Formula & Symmetry & Case & Method & Remark & Highest optical phonon frequency at Γ [cm^-1] & experimental value \\
\hline
Al₂CuNi & P4/mmm & - & PET-OMat-S (machine-learned potential) & without LO-TO splitting & 337 & - \\
Al₃InSb₂As₂ & Cm & +1.6% isotropic strain within the (010) plane & PET-MAD-S 1.6+D3(BJ) (machine-learned potential) & without LO-TO splitting & 346 & - \\
SiCl3 & R-3 & at 2 GPa & rVV10 & without LO-TO splitting & 606 & - \\
LaAl2Si2 & P-3m1 & +1% biaxial strain in the (0001) plane & HISS & without LO-TO splitting & 375 & - \\
BiPbPtO₆ & P312 & -1.2% isotropic strain within the (0001) plane & PBEsol & without LO-TO splitting & 557 & - \\
BiAsSe & C2/m & at 2 GPa & r2SCAN+D3(BJ) & without LO-TO splitting & 220 & - \\
CuIn₂O₄ & I4/mmm & - & HSE06 & without LO-TO splitting & 785 & - \\
In₃Rh₂ & P-3m1 & -0.8% strain applied along the [0001] axis & HISS & without LO-TO splitting & 204 & - \\
AlZnPdRh & P4mm & +3% uniaxial deformation along [110], cell otherwise fixed & HSE06 & without LO-TO splitting & 321 & - \\
chalcopyrite zinc germanium diarsenide & - & -3% uniaxial deformation along [100], cell otherwise fixed & r²SCAN & without LO-TO splitting & 281 & unstrained ZnGeAs2 (I-42d): highest zone-centre phonon = 276 cm⁻¹ (room-temperature micro-Raman) \\
YLa₂Mg & P4mm & +0.8% isotropic strain within the (001) plane & MACE-MPA-0 (machine-learned potential) & without LO-TO splitting & 199 & - \\
Ca2RuZn3 & R-3m & - & HSE06 & without LO-TO splitting & 220 & - \\
Ga₇N₂P₂As₃ & R3m & +0.75% isotropic strain within the (0001) plane & r²SCAN & without LO-TO splitting & 595 & - \\
niobium tetratelluride & P4/mcc & - & PBEsol & without LO-TO splitting & 225 & - \\
RuMoNb₂ & Fm-3m & - & vdW-DF-C09 & without LO-TO splitting & 226 & - \\
Mo₂PtWS₈ & P-6m2 & - & r2SCAN+D3(BJ) & without LO-TO splitting & 465 & - \\